Calculated properties

| Compound | Symmetry | System | Method | Remark | Result | observed |
|---|---|---|---|---|---|---|
| PtAu | P-6m2 | (11-20) surface, 7.0 Å film | GGA-PBE | - | work function φ 5.05 eV | - |
| vacancy-ordered double perovskite Cs₂TeCl₆ | Fm3̄m | point defect K_Cs, 1 out of 8 | HSE | - | calculated largest Eg near the Fermi energy 3.633 eV; calculated HOMO-LUMO gap 3.633 eV | undoped Cs2TeCl6 (Fm-3m): optical gap = 2.51 eV (powder, optical absorption edge) |
| AuCuSn₂(101̄0) surface | P3̄m1 | 11.0 Å thick | GGA-PBEsol | doubtful | DOS near EF (about ±0.2 eV) 0.436 states/eV per atom | - |
| CdMnCl4 | C2/m | sheet, 2 layers | r²SCAN | - | net magnetization 0.83 μB per atom | - |
| TaS₂ | R3̄m | 2D slab, thickness of 3 layers | WC | - | DOS(EF) 0.470 states/eV per atom | - |
| HfSnS₄ | C2/m | 2D slab, 1-layer | PBE+D3(BJ) | - | cleavage energy 0.34 J/m^2 | - |
| CdScInO₄(112̄0) surface | R3m | 8.7 Å thick | GGA-PBE | - | valence band maximum below the vacuum level 5.48 eV | - |
| rocksalt PbTe | Fm3̄m | - | PET-MAD-S 1.6 (machine-learned potential) | - | V/N 35.1 Å3/atom | volume = 33.60 Å³/atom (diffraction) |
| W₂MoSi₆ | Fmmm | point defect Va_Si⁰ (next to 3 Mo, 5 Si and 2 W), pure-element reservoirs, 27-atom supercell | GGA-PBEsol | - | E_f 3.05 eV | - |
| ScBi3S2Se2Te2 | - | sheet | GGA-PBEsol | doubtful | hole conductivity effective mass (directional harmonic mean) 0.696 m0 | - |
| TiSTe | P3m1 | - | rVV10 | - | ⟨vF⟩ 2.523 10⁵ m/s | - |
| ordered Zr₀.₅Ti₀.₅O₂ | I4̄m2 | - | GGA-PBE | - | V/N 13.1 Å3/atom | - |
| PdNiGe | Pmn2₁ | - | GGA-PBEsol | - | cell length a 3.918 Å; unit-cell parameter b 5.413 Å; lattice constant c 7.439 Å | - |
| ordered CdS₀.₅Se₀.₅ | R3m | point defect Va_Se⁰ (site 1 of 2), 32-atom supercell | GGA-PBEsol | - | calculated largest Eg near the Fermi energy 0.959 eV; calculated HOMO-LUMO gap 0.959 eV | - |
| LaO | Fm-3m | (110) surface, 5.4 Å film | GGA-PBEsol | - | DOS near EF (about ±0.2 eV) 0.823 states/eV per atom | - |
| monoclinic AlNbO₄(100) surface | - | 11.6 Å thick | GGA-PBE | - | electron affinity χ 4.32 eV | - |
| ordered HgS₀.₅Se₀.₅ | P3m1 | - | PET-MAD-S 1.6 (machine-learned potential) | - | C44 12.23 GPa; Poisson's ratio (Voigt–Reuss–Hill average) 0.370; vL (polycrystal) 3.007 km/s; S-wave velocity of the polycrystalline material 1.366 km/s; Debye temperature from elastic wave velocities 151.1 K | - |
| Ag₂PdSn(100) surface | Pmmn | 4.7 Å thick | r²SCAN | - | calculated bandgap energy 0.00 eV | - |
| C15 NbCr₂ | Fd3̄m | point defect Mn_Cr, 1 out of 16 | r²SCAN | - | substitution energy E_sub 0.03 eV | - |
| YLuCl₆ | C2 | 2D slab, 1-layer | r²SCAN+D3(BJ)-ATM | - | calculated bandgap energy 5.64 eV | - |
| spinel Sn₃N₄ | Fd3̄m | point defect Va_N⁰, 28-atom supercell | GGA-PBEsol | - | calculated largest Eg near the Fermi energy 0.446 eV; calculated HOMO-LUMO gap 0.000 eV | undoped Sn3N4 (Fd-3m): band gap = 1.6 eV (powder, soft X-ray absorption and emission spectroscopy) |
| Ti2CN | R-3m | neutral N-on-C antisite, 28-atom cell | LDA | - | DOS near EF (about ±0.4 eV) 0.334 states/eV per atom | - |
| MgTiO₃ | - | (0001) slab, roughly 9 Å in thickness, outermost Mg sites occupied by Sr | r²SCAN+rVV10 | - | valence band maximum below the vacuum level 3.35 eV | - |
| ordered Mg₀.₅Cd₀.₅S₀.₅Se₀.₅(112̄0) surface | P3m1 | 8.3 Å thick | PBE+D3(BJ) | - | surface formation energy 0.59 J/m^2 | - |